DFT results

DFT-HSE06 predicts that Ti3VSiC2 [#63] has a V/N of 12.0 Å^3/atom.

vdW-DF2 gives LaPt4CuGa2 [#166] a V/N of 19.6 Å^3/atom.

SevenNet-l3i5+D3(BJ) (machine-learned potential) gives RbScGaF7 [Imma] a V/N of 13.7 Å^3/atom.

PET-OMat-S (machine-learned potential) predicts that RuNiAg2Al6 [Amm2] has a V/N of 14.9 Å^3/atom.

BEEF-vdW gives Pd4AuCuSn4 [#6] a V/N of 20.2 Å^3/atom.

DFT-r2SCAN predicts that Ba2PbTeO6 [#12] has a V/N of 16.2 Å^3/atom.

PET-OMat-S (machine-learned potential) gives Ti6Co5Ir [#71] (+2% uniaxial strain along [010]) a V/N of 13.7 Å^3/atom.

DFT-r2SCAN gives LaSc3O6 [#44] (-1% biaxial strain in the (010) plane) a V/N of 12.5 Å^3/atom.

PET-OMat-S (machine-learned potential) predicts that PtCu6 [#148] has a V/N of 12.5 Å^3/atom.

DFT-r2SCAN predicts that PbSrHf2O6 [#123] (at 6 GPa) has a V/N of 13.5 Å^3/atom.

DFT-PBEsol gives Ni5SnAs2 [Immm] a V/N of 13.2 Å^3/atom.

DFT-r2SCAN predicts that ReSTe [#216] (+1% biaxial strain in the (111) plane) has a V/N of 22.0 Å^3/atom. In experiments on unstrained ReSTe (F-43m), the volume is 21.19 Å³/atom (diffraction).